First-principles data

Mo4MnFeB4 (space group P4/m), +2% biaxial strain in the (001) plane / PBEsol / magnetization M 0.40 Bohr magnetons per atom
Ni (space group Fm-3m) / WC / compression modulus 212 GPa; vs measured: bulk modulus = 190.3 GPa (mean of published measurements)
ZrMoS₄, atomically thin sheet, +3.6% biaxial strain in its plane / PBE (remark: doubtful: the gap is so narrow that the bands may be crossed or inverted) / theoretical smallest direct gap 0.241 eV
ordered Cd₀.₅Hg₀.₅Br₂ (space group P-4m2) / PBE+D3(BJ) / lattice constant a 4.174 Å / c 11.40 Å / density 5.289 g/cc / mean nearest-neighbour distance 2.649 Å / distance from mercury to the closest atom in its first coordination shell 2.666 Å / maximum first-shell bond length around mercury 2.666 Å
D03 Cr3Al (space group Fm-3m) / PBE (remark: doubtful) / theoretical bandgap energy 0.00 eV
Sc2LuAlO6 (space group P-6m2), -1.5% uniaxial strain along [0001] / PET-OMat-S (machine-learned potential) / mean atomic volume 12.1 Å^3/atom
TaMo₃S₈ (space group P-6m2), +3% uniaxial strain along [0001] / GFN1-xTB (tight binding) (remark: doubtful: it relaxed to a cell whose proportions differ from the given one's by over 8%) / mean atomic volume 18.1 Å^3/atom
ordered Al₁.₅Ga₀.₅O₃ (space group R-3), +2% biaxial strain in the (0001) plane / HSE06@PBE / theoretical bandgap energy 6.16 eV; vs measured: Al1.5Ga0.5O3 (alloy, R-3c): band gap = 7.88 eV (film, XPS energy-loss onset)
BaNi₄PbSi₂ (space group P-6m2) / SevenNet-0 (machine-learned potential) (remark: without LO-TO splitting) / highest phonon wavenumber at q = 0 (without LO–TO splitting) 333 1/cm
MgFe₃Cr₈O₁₆ (space group P-4m2) / PBE+U / largest local spin magnetic moment μ_spin 3.700 Bohr magnetons
ZnZrCSe (space group P3m1) / PBE / CBM effective mass 0.99 mₑ
Sc₂YAlO₆ (space group R3) / MACE-MPA-0 (machine-learned potential) / compression modulus 169 GPa
Au₄AgIn₂Sn (space group Pmm2), -1.5% uniaxial strain along [100] / r2SCAN / mean atomic volume 20.6 Å^3/atom
GaAl₂BN₄ (space group Pm) / HSEsol / theoretical bandgap energy 5.02 eV
YScAlN₃ (space group P3m1), +1.6% uniaxial strain along [1-100], other dimensions held / PET-OMat-S+D3(BJ) (machine-learned potential) / E_strain 3.186 meV atom⁻¹ / uniaxial stress (tension positive) 5.560 GPa
ordered In₀.₅Al₀.₅N (space group R3m) / PBEsol (remark: without LO-TO splitting) / highest phonon wavenumber at q = 0 (without LO–TO splitting) 717 1/cm
Au4Al5Ga3 (space group P-42m), P-42m order with 42% unlike pairs / PBE / density 8.269 g/cc / mean nearest-neighbour distance 2.623 Å / lattice constant a 6.123 Å / c 6.064 Å
SnSi₂Ge₃ (space group Imm2), +1.2% biaxial strain in the (001) plane / PBE (remark: without LO-TO splitting) / highest phonon wavenumber at q = 0 (without LO–TO splitting) 378 1/cm
Cs₂SnBr₃I₃ (space group Fmm2), +2.4% biaxial strain in the (100) plane, other dimensions held / PBE / E_strain 2.315 meV atom⁻¹ / average of the two in-plane principal stresses (tension taken as positive) 0.324 GPa
Pb₂MnMoO₆ (space group C2/m) / PBE+U / mean atomic volume 13.6 Å^3/atom
PdCo3 (space group R-3m), -2.25% biaxial strain in the (0001) plane / PBE / mean atomic volume 11.8 Å^3/atom
Pb₃ZrSn₂O₉ (space group Pmm2), +1% biaxial strain in the (001) plane / PBEsol / CBM effective mass 0.38 mₑ
rock salt AgCl, started as P21/m / r2SCAN / mean atomic volume 21.3 Å^3/atom; vs measured: volume = 21.33 Å³/atom (diffraction)
ZrNb₂MoN₄ (space group Cm), +1% biaxial strain in the (100) plane / r2SCAN / lattice constant a 12.55 Å / lattice constant b 3.025 Å / c 5.146 Å / density 7.954 g/cc / mean nearest-neighbour distance 2.215 Å / distance from zirconium to the closest atom in its first coordination shell 2.264 Å
Ga₂AlN₃ (space group P3m1), +4.5% biaxial strain in the (0001) plane, other dimensions held / HSE06@PBE / theoretical bandgap energy 2.85 eV; vs measured: Ga2AlN3 (alloy, P63mc): band gap = 4.09 eV (film, photoluminescence peak)
ZrTi₃NbN₅ (space group I4mm), -1.5% biaxial strain in the (001) plane / PET-OMat-S (machine-learned potential) / E_strain 8.952 meV atom⁻¹ / average of the two in-plane principal stresses (tension taken as positive) -8.688 GPa
NbAg₂ (space group I4/mmm), at 9 GPa / PBEsol / theoretical bandgap energy 0.00 eV
HfTiO4 (space group P-4m2), on the lattice of HfZrO4 / GW (G0W0 from PBE) / theoretical smallest direct gap 3.633 eV
monoclinic Sr₂ZnWO₆, +1.5% uniaxial strain along [010] / PET-MAD-S 1.6 (machine-learned potential) / E_strain 1.402 meV atom⁻¹ / uniaxial stress (tension positive) 2.386 GPa
double perovskite Cs₂NaInCl₆, +1.6% biaxial strain in the (001) plane / optB88-vdW (remark: doubtful) / harmonic mean of the directional hole effective masses 1.683 mₑ
thortveitite-type Cd₂As₂O₇, -3.6% uniaxial strain along [001] / MACE-MPA-0 (machine-learned potential) / E_strain 4.201 meV atom⁻¹ / uniaxial stress (tension positive) -2.450 GPa
ordered GaP₀.₅Sb₀.₅ (space group P3m1), +2% biaxial strain in the (0001) plane, other dimensions held / PBE / mean density of states in a window of roughly ±0.2 eV centred on EF 0.065 states/eV per atom / E_strain 7.846 meV atom⁻¹ / average of the two in-plane principal stresses (tension taken as positive) 2.500 GPa